Simulation summary

As measured, Sn (Fd-3m) has a volume of 34.19 Å³/atom (diffraction). At the GFN1-xTB (tight binding) level, alpha-tin shows a volume of 34.4 Å³/atom.

At the SevenNet-l3i5 (machine-learned potential) level, AgCuCl6 (space group P312) shows a volume of 22.3 Å³/atom.

At the PET-OMat-S (machine-learned potential) level, Co₄As₄SeS₃ (space group #146) shows a bulk modulus of 131 GPa.

At the r²SCAN level, Y₂ZrP₃ (space group #139) (+1% biaxial strain in the (001) plane, other dimensions held) shows a mean distance to the nearest neighbour of 2.717 Å, a shortest distance from Zr to its first shell of neighbours of 2.677 Å and a longest distance from Zr to its first shell of neighbours of 2.800 Å.

According to HSE06, CrZnAl₂ (space group #119) (remark: doubtful: a missing or small moment may come from starting with too little spin, or none) has a bulk modulus of 137 GPa.

At the r²SCAN level, NbRhNi2 (space group P4/mmm) shows a density of states within about 0.2 eV of the Fermi level of 0.440 states/eV per atom, a mean Fermi velocity of 2.516 10⁵ m/s, a Drude plasma energy (mean over directions) of 2.943 eV, a Drude plasma energy (in the basal plane) of 2.952 eV, a Drude plasma energy (along c) of 2.926 eV and a resistivity times mean free path, ρλ (mean over directions) of 34.14 10⁻¹⁶ Ω m².

According to LDA, AsSb₃Se₃Te₃ (space group #6) has a lowest optical phonon at the zone centre (negative if imaginary) of 42.28 cm⁻¹.

At the HSE06 level, MgGeSb2 (space group I-42d) shows a volume of 31.3 Å³/atom.

In the lab, unstrained NiTiO3 (R-3) shows a volume of 10.11 Å³/atom (diffraction). According to PET-OMat-S (machine-learned potential), ilmenite-type nickel titanate (+3% uniaxial strain along [1-100]) (remark: not the ground state) has a volume of 10.5 Å³/atom.

According to GAM, silicon arsenide (SiAs) (space group #107) has a density of states within about 0.2 eV of the Fermi level of 0.207 states/eV per atom, a mean Fermi velocity of 14.60 10⁵ m/s, a Drude plasma energy (mean over directions) of 7.832 eV, a Drude plasma energy (in the basal plane) of 9.385 eV, a Drude plasma energy (along c) of 2.805 eV and a resistivity times mean free path, ρλ (mean over directions) of 11.64 10⁻¹⁶ Ω m².

According to rVV10, Hf₂ZrS₂Se₄ (space group #12) (-2% biaxial strain in the (001) plane) has a volume of 24.3 Å³/atom.

At the SOGGA level, ordered Ba₀.₇₅Sr₀.₂₅O (space group #65) (remark: without LO-TO splitting) shows a highest zone-center phonon of 408 cm-1.

At the MACE-MPA-0+D3(BJ) (machine-learned potential) level, Ba₃NiO₄ (space group #167) (-1.2% uniaxial strain along [11-20]) shows an energy relative to the unstrained cell of 0.866 meV/atom and a uniaxial stress, positive in tension of -1.259 GPa.

In experiments on unstrained BiVO4 (Pbcn), the volume is 13.51 Å³/atom (diffraction). At the r2SCAN+rVV10 level, tetragonal scheelite bismuth vanadate (space group #88) (+3% biaxial strain in the (110) plane) shows a volume of 13.0 Å³/atom.

In experiments on BiSbSe2Te (tetradymite solid solution, R-3m), the band gap is 0.3 eV (77 K, scanning tunneling spectroscopy). At the HSE06+D3(BJ) level, BiSbSe₂Te (space group #11) shows a calculated band gap of 0.69 eV.

According to PBEsol, In2B2AsP3 (space group P3m1) has a lowest optical phonon at the zone centre (negative if imaginary) of -38.35 cm⁻¹.